GGA-PBEsol run on MgPb3S2Se2 [R3m], Ge substituting for Pb (next to 6 S), 1 in 12 finished: calculated maximum gap around the Fermi energy = 0.233 eV, calculated E_LUMO − E_HOMO = 0.233 eV
DD-RSH-CAM run on ZrSSe [P6_3mc], Te atom occupying a S lattice site, site fraction 1/8 finished: calculated maximum gap around the Fermi energy = 1.093 eV, calculated E_LUMO − E_HOMO = 1.093 eV; vs measured: undoped ZrSSe (alloy, P-3m1): band gap 1.32 eV (optical absorption)
RS-DDH run on half-Heusler TiRhSb [F-43m] finished: calculated maximum gap around the Fermi energy = 1.159 eV, calculated E_LUMO − E_HOMO = 1.159 eV
r²SCAN run on ordered Mg0.25Cd0.75Se0.5Te0.5 [Amm2], Bi atom occupying a Se lattice site, site fraction 1/8 finished: calculated maximum gap around the Fermi energy = 0.455 eV, calculated E_LUMO − E_HOMO = 0.000 eV
HSE run on B2PSb [R3m] finished: calculated maximum gap around the Fermi energy = 0.917 eV, calculated E_LUMO − E_HOMO = 0.917 eV
HSE06+D3(BJ) run on Bi3Sb3S4Te5 [P1], Pb atom occupying a Bi lattice site (next to 3 S and 3 Te), site fraction 1/6 finished: calculated maximum gap around the Fermi energy = 0.738 eV, calculated E_LUMO − E_HOMO = 0.000 eV
N12 run on Al6PAsSb4 [P1] finished: calculated maximum gap around the Fermi energy = 0.883 eV, calculated E_LUMO − E_HOMO = 0.883 eV
RS-DDH run on ordered Cs0.5Rb0.5CaBi [P4mm], neutral Ca vacancy defect, calculated in a cell of 24 atoms finished: calculated maximum gap around the Fermi energy = 0.498 eV, total spin moment per cell = 2 μB, highest spin moment of any atom = 0.282 μB
r²SCAN run on gallium telluride Ga7Te10 [R32], Au atom occupying a Ga lattice site (site 1 of 3), site fraction 1/14 finished: calculated maximum gap around the Fermi energy = 0.871 eV, calculated E_LUMO − E_HOMO = 0.000 eV
HSE run on barium lead tin oxide Ba4PbSn3O12 [Im-3m], neutral Li at an interstitial site, calculated in a cell of 40 atoms (remark: doubtful) finished: calculated maximum gap around the Fermi energy = 1.465 eV
GGA-PBEsol run on Mg16O4AsS11 [Cm] (remark: doubtful) finished: calculated maximum gap around the Fermi energy = 1.485 eV
rVV10 run on α-Sb2Te3, Ag atom occupying a Sb lattice site, site fraction 1/14 finished: calculated maximum gap around the Fermi energy = 0.209 eV, calculated E_LUMO − E_HOMO = 0.000 eV; vs measured: undoped Sb2Te3 (rhombohedral, R-3m): band gap 0.3 eV
r2SCAN+D3(BJ) run on Hf2Zr2SnSe10 [P-3m1], neutral Se vacancy (site 3 of 5), 45-atom cell finished: calculated maximum gap around the Fermi energy = 0.515 eV, calculated E_LUMO − E_HOMO = 0.000 eV
optB86b-vdW run on scandium aluminum nitride ScAl2N3 [P3m1], neutral N vacancy defect (site 6 of 6), calculated in a cell of 48 atoms (remark: doubtful: the moment doesn't fit the electron count, so bands are partly filled on this k-mesh) finished: calculated maximum gap around the Fermi energy = 2.243 eV, calculated E_LUMO − E_HOMO = 0.000 eV
PBEsol+D3 run on ordered LiIn0.5Al0.5Se2 [I-42m], neutral antisite Al on the Li sublattice, calculated in a cell of 40 atoms finished: calculated maximum gap around the Fermi energy = 1.393 eV, calculated E_LUMO − E_HOMO = 0.000 eV
HSE run on La4N2Se3 [C2/c], Cl atom occupying a Se lattice site (14-fold site), site fraction 1/12 finished: calculated maximum gap around the Fermi energy = 2.377 eV, calculated E_LUMO − E_HOMO = 0.000 eV
r²SCAN run on NaBaScSi2O7 [P21/m], neutral O vacancy (site 3 of 5), 24-atom cell finished: calculated maximum gap around the Fermi energy = 3.123 eV, calculated E_LUMO − E_HOMO = 3.123 eV
HSE run on 3R-CuInO2, Ge atom occupying an O lattice site, site fraction 1/26 finished: calculated maximum gap around the Fermi energy = 1.266 eV, calculated E_LUMO − E_HOMO = 1.266 eV, total spin moment per cell = 2 μB, highest spin moment of any atom = 0.308 μB
HSE run on VH4O2Cl2 [C2/m] (remark: not the ground state; doubtful: it relaxed to a cell whose proportions differ from the given one's by over 8%) finished: calculated maximum gap around the Fermi energy = 3.787 eV, calculated E_LUMO − E_HOMO = 3.787 eV, highest spin moment of any atom = 2.431 μB
HSE run on scandium gallium oxide Sc3GaO6 [Cmc2_1], In atom occupying a Ga lattice site, site fraction 1/4 finished: calculated maximum gap around the Fermi energy = 5.196 eV, calculated E_LUMO − E_HOMO = 5.196 eV
r²SCAN run on WN2 [Fd-3m], V substituting for W, 25% V (remark: doubtful) finished: calculated maximum gap around the Fermi energy = 0.829 eV
WC run on manganese phosphide MnP4 [Cc] finished: calculated maximum gap around the Fermi energy = 0.533 eV, calculated E_LUMO − E_HOMO = 0.533 eV; vs measured: MnP4 (monoclinic 8-layer (8L), C2/c): band gap 0.28 eV (single crystal, thermal gap, twice the resistivity activation energy, resistivity vs temperature)
HLE16 run on chalcopyrite AgAlS2, Mo atom occupying an Al lattice site, site fraction 1/10 (remark: doubtful) finished: calculated maximum gap around the Fermi energy = 1.099 eV; vs measured: undoped AgAlS2 (chalcopyrite, I-42d): band gap 3.13 eV
DD-r2SCANH run on KMgAgSe2 [C2/m] finished: calculated maximum gap around the Fermi energy = 3.422 eV, calculated E_LUMO − E_HOMO = 3.422 eV
HSE run on CaCrP2O7 [P-1], neutral Ca vacancy defect, calculated in a cell of 44 atoms (remark: not the ground state) finished: calculated maximum gap around the Fermi energy = 1.697 eV, calculated E_LUMO − E_HOMO = 1.697 eV, total spin moment per cell = 14 μB, highest spin moment of any atom = 3.317 μB
HSE run on CdSiPAs [Cc] finished: calculated maximum gap around the Fermi energy = 1.834 eV, calculated E_LUMO − E_HOMO = 1.834 eV
HSE run on silver mercury iodide AgHg2I5 [P1], neutral antisite Hg on the Ag sublattice, calculated in a cell of 32 atoms finished: calculated maximum gap around the Fermi energy = 1.823 eV, calculated E_LUMO − E_HOMO = 0.000 eV
SOGGA11-X run on ordered Mg0.375Cd0.375Zn0.25O [Amm2] finished: calculated maximum gap around the Fermi energy = 4.046 eV, calculated E_LUMO − E_HOMO = 4.046 eV
DSH run on wurtzite GaN [P63mc], Au substituting for Ga, 25% Au finished: calculated maximum gap around the Fermi energy = 0.236 eV, calculated E_LUMO − E_HOMO = 0.000 eV, total spin moment per cell = 0.080 μB, highest spin moment of any atom = 0.048 μB; vs measured: undoped GaN (hexagonal, P63mc): band gap 3.4 eV
HSE run on MgTiNi2Sb2 [I-42d] finished: calculated maximum gap around the Fermi energy = 0.541 eV, calculated E_LUMO − E_HOMO = 0.541 eV; vs measured: MgTiNi2Sb2 (alloy, F-43m): band gap 0.22 eV (thermal activation of electrical conductivity)
DFT-LDA run on Ga9TeSe5S3 [P3], well-separated dopants finished: calculated maximum gap around the Fermi energy = 0.694 eV, calculated E_LUMO − E_HOMO = 0.694 eV
DSH run on orthorhombic perovskite ScAlO3 finished: calculated maximum gap around the Fermi energy = 8.319 eV, calculated E_LUMO − E_HOMO = 8.319 eV